According to HSEsol, trigonal Co6 Pt3 Rh1 (No. 156) has a theoretical E_gap of 0.00 eV.
According to LDA, orthorhombic Ag1 Au1 Pt2 W2 (No. 74) has a theoretical E_gap of 0.00 eV.
At the revTPSS level, orthorhombic Al1 In3 Sb4 (No. 38) (same cell size and shape as Ga3AlSb4) shows a theoretical E_gap of 0.70 eV.
According to HSE06, tetragonal As1 Cu1 N2 (No. 122) has a theoretical E_gap of 1.61 eV.
At the HSE06 level, MgZr2Pt4Zn (R-3m) (R-3m order with 50% unlike pairs) shows a theoretical E_gap of 0.00 eV.
According to GW (G₀W₀@r2SCAN), tetragonal Hf1 Rb4 S4 (No. 121) has a theoretical E_gap of 4.38 eV.
At the BLYP level, cubic F1 Mg6 N1 Si2 (No. 225) (biaxially strained by +1.6% in the (111) plane) shows a theoretical E_gap of 0.00 eV.
At the HSE06+D3(BJ) level, orthorhombic In1 Lu1 S3 (No. 36) (same cell size and shape as ScInS3) shows a theoretical E_gap of 2.93 eV.
At the LDA level, orthorhombic Cd4 Se7 Sn4 Te1 (No. 25) shows a theoretical E_gap of 0.00 eV.
At the WC level, tetragonal Sn3 U1 (No. 123) shows a theoretical E_gap of 0.00 eV. Experiment gives Sn3 U1 (Pm-3m) a band gap of 0 eV (a metal, no gap).
At the HSEsol+SOC level, Pd6AuCu2Sn3 (Pmmm) (-2.25% biaxial strain in the (010) plane, other dimensions held) shows a theoretical E_gap of 0.00 eV.
According to SG4, monoclinic Al2 Ga3 N4 Sb1 (No. 8) (biaxially strained by +3% in the (001) plane) has a theoretical E_gap of 0.00 eV.
According to HSE06@PBE, orthorhombic Li2 O3 Si1 (No. 36) (uniaxially strained by +3.6% along [010]) has a theoretical E_gap of 6.92 eV.
According to TPSSh, cubic As3 Bi1 Ga4 (No. 215) has a theoretical E_gap of 0.00 eV.
According to PBEsol, Sc2PSe (Pmmn) (+1.5% biaxial strain in the (001) plane, other dimensions held) has a theoretical E_gap of 0.00 eV.
At the vdW-DF2 level, Rh2O3(II)-type Fe2O3 (Pbcn) (-2.25% biaxial strain in the (100) plane) shows a theoretical E_gap of 0.00 eV. Measurements on unstrained Fe2O3 (R-3c) find a band gap of 2.3 eV (approximate).
At the r2SCAN level, rhombohedral Ge1 S6 Sn2 (No. 148) (at 4 GPa) shows a theoretical E_gap of 1.18 eV.
At the WC level, orthorhombic Co1 Hf4 Ru3 (No. 47) (biaxially strained by +1% in the (001) plane) shows a theoretical E_gap of 0.00 eV.
At the HSE06 level, orthorhombic Al1 Hf2 Nb1 (No. 63) shows a theoretical E_gap of 0.00 eV.
According to mBJ, orthorhombic Bi1 In1 O3 (No. 33) has a theoretical E_gap of 3.98 eV.
At the mBEEF level, cubic Fe4 Si1 Ti3 (No. 229) shows a theoretical E_gap of 0.00 eV.
At the HSE06+D3 level, rhombohedral As1 Bi1 Te3 (No. 160) shows a theoretical E_gap of 0.66 eV.
According to HSE06, monoclinic Mg3 Nb2 S8 (No. 12) has a theoretical E_gap of 2.61 eV.
At the LDA level, monoclinic Cl5 Ga1 Na4 (No. 12) (biaxially strained by -1% in the (001) plane) shows a theoretical E_gap of 3.64 eV.